Computed values

Within r2SCAN, MgCo2NiC (P4/mmm) is found to have a volume per atom of 10.9 Å^3/atom. Within r2SCAN+U, TiF3 (Cmmm) is found to have a volume per atom of 15.4 Å^3/atom. Measurements on TiF3 (R-3c) find a volume of 14.53 Å³/atom (diffraction). Within r2SCAN+U, Fe2GeO5 (P-1, #2) is found to have a volume per atom of 12.1 Å^3/atom. Within r2SCAN+U, CaLa8Mn7O24 (P-1) is found to have a volume per atom of 12.4 Å^3/atom. Within PBE, intermetallic NaLi2 (P6/mmm, #191) is found to have a volume per atom of 25.8 Å^3/atom. Within r2SCAN, MgSO4 (P3121) is found to have a volume per atom of 13.9 Å^3/atom. In the lab, MgSO4 (Pnma) shows a volume of 11.35 Å³/atom (diffraction). the magnesium titanium selenide MgTi2Se4 (Fd-3m, #227) was studied in r2SCAN, where its volume per atom equals 23.1 Å^3/atom. Within r2SCAN, the barium calcium tungsten oxide Ba2CaWO6 (R-3, #148) is found to have a volume per atom of 14.8 Å^3/atom. Experimentally, Ba2CaWO6 (I4/m) has a volume of 14.81 Å³/atom (diffraction). RePN3 (C2/c, #15) was studied in r2SCAN, where its volume per atom equals 9.7 Å^3/atom. Within r2SCAN, intermetallic VRuPd2 (P4/mmm, #123) is found to have a volume per atom of 14.1 Å^3/atom. Within r2SCAN, Sr2Mn2CmO7 (I4/mmm, #139) is found to have a volume per atom of 12.3 Å^3/atom. LiIO4 (P2/c) was studied in r2SCAN, where its volume per atom equals 11.1 Å^3/atom. As measured, LiIO4 (P21/c) has a volume of 14.40 Å³/atom (diffraction). Cs2NiXeF6 (I4/mmm, #139) (without spin polarization) was studied in r2SCAN, where its volume per atom equals 22.2 Å^3/atom. Within r2SCAN, YWO4Cl (C2/m, #12) is found to have a volume per atom of 17.4 Å^3/atom. Within r2SCAN, MgRu2ZnGa2Ge2 (Pmn21) is found to have a volume per atom of 17.5 Å^3/atom. Within PBE, the sodium indium tin sulfide NaInSnS4 (P2/m, #10) is found to have a volume per atom of 24.6 Å^3/atom. Within r2SCAN, the scandium nickel aluminum germanide Sc3Ni2Al3Ge (P-6, #174) is found to have a volume per atom of 16.3 Å^3/atom. intermetallic ScNiAl (Cmcm, #63) was studied in PBE, where its volume per atom equals 15.6 Å^3/atom. Within r2SCAN+rVV10, the cesium antimonide Cs3Sb (P6_3/mmc, #194) is found to have a volume per atom of 53.8 Å^3/atom. Li3P (Fm-3m) was studied in LAK, where its volume per atom equals 13.1 Å^3/atom. Experimentally, Li3P (P63/mmc) has a volume of 14.63 Å³/atom (167 K, diffraction). the calcium copper oxide CaCu3O4 (P4/mmm, #123) was studied in r2SCAN, where its volume per atom equals 12.0 Å^3/atom. Within r2SCAN, the copper molybdenum selenide CuMo3Se3 (P6_3/m, #176) is found to have a volume per atom of 21.6 Å^3/atom. the cesium manganese chloride CsMnCl3 (R-3m, #166) was studied in PBE, where its volume per atom equals 28.9 Å^3/atom. In the lab, it shows a volume of 27.94 Å³/atom (diffraction). LiBO2 (Pc, #7) was studied in r2SCANh, where its volume per atom equals 8.8 Å^3/atom. In the lab, LiBO2 (P21/c) shows a volume of 9.26 Å³/atom (diffraction).